With PW91, we obtain for a neutral Be-on-Zn antisite in BeZnSe2 in P3m1 (36-atom cell) a theoretical max. energy gap near EF of 2.180 eV and a theoretical gap between the highest occupied and lowest unoccupied levels of 2.180 eV.
Calculations on Ba₂In₂O₅ in Ima2, no. 46 with HSE06 yield a theoretical max. energy gap near EF of 2.267 eV and a theoretical gap between the highest occupied and lowest unoccupied levels of 2.267 eV. In experiments on it, the optical gap is 2.94 eV (at an unstated temperature, by diffuse reflectance spectroscopy, on a polycrystal).
With optB86b-vdW, we obtain for neutral W_Mo in WMoS₄ in P6̄m2, no. 187 (24-atom supercell) a theoretical max. energy gap near EF of 0.803 eV and a theoretical gap between the highest occupied and lowest unoccupied levels of 0.803 eV. When undoped WMoS4 (alloy, P63/mmc) is measured, the band gap is 1.4 eV (photoluminescence at ambient conditions).
With HSEsol, we obtain for WMo3S8 in Pmm2 a theoretical max. energy gap near EF of 1.272 eV and a theoretical gap between the highest occupied and lowest unoccupied levels of 1.272 eV.
With PBE, we obtain for Sn_Ge in RuGeS in Pmn2₁, no. 31 (1-in-8 replacement) a theoretical max. energy gap near EF of 0.608 eV and a theoretical gap between the highest occupied and lowest unoccupied levels of 0.608 eV.
Calculations on alpha-NaS with revPBE+D3(BJ) yield a theoretical max. energy gap near EF of 0.882 eV and a theoretical gap between the highest occupied and lowest unoccupied levels of 0.882 eV.
Calculations on a neutral O vacancy (next to 1 Hf and 3 Mg) in Mg4HfTiO8 in C2/m (28-atom cell) with HSE06 yield a theoretical max. energy gap near EF of 2.917 eV and a theoretical gap between the highest occupied and lowest unoccupied levels of 0.992 eV.
With GFN1-xTB (tight binding), we obtain for Sb_S (site 1 of 2) in rhombohedral WS₂ (7.14% Sb substitution) a theoretical max. energy gap near EF of 1.368 eV and a theoretical gap between the highest occupied and lowest unoccupied levels of 0.000 eV. When undoped WS2 (3R, R3m) is measured, the optical gap is 2.07 eV.
With r2SCAN0, we obtain for Au substituting for Zn (site 2 of 2) in MgZnO2 in C2/m (1 in 6) a theoretical max. energy gap near EF of 2.909 eV, a theoretical gap between the highest occupied and lowest unoccupied levels of 2.909 eV, a total spin moment per cell of 1 Bohr magnetons and a largest single-site spin moment (m_max) of 0.526 Bohr magnetons. Experimentally, MgZnO2 (alloy, P63mc) has a band gap of 4.5 eV (film).
Calculations on a neutral P interstitial in Al2PAs in Cm (36-atom cell) with PBE yield a theoretical max. energy gap near EF of 0.615 eV and a theoretical gap between the highest occupied and lowest unoccupied levels of 0.000 eV.
With PBE0, we obtain for CaMg₄O₅ in R3̄m, no. 166 a theoretical max. energy gap near EF of 6.819 eV and a theoretical gap between the highest occupied and lowest unoccupied levels of 6.819 eV.
Calculations on neutral Si_Ge in Ge₃Si₃N₈ in R3̄m, no. 166 (28-atom supercell) with LDA yield a theoretical max. energy gap near EF of 1.822 eV and a theoretical gap between the highest occupied and lowest unoccupied levels of 1.822 eV.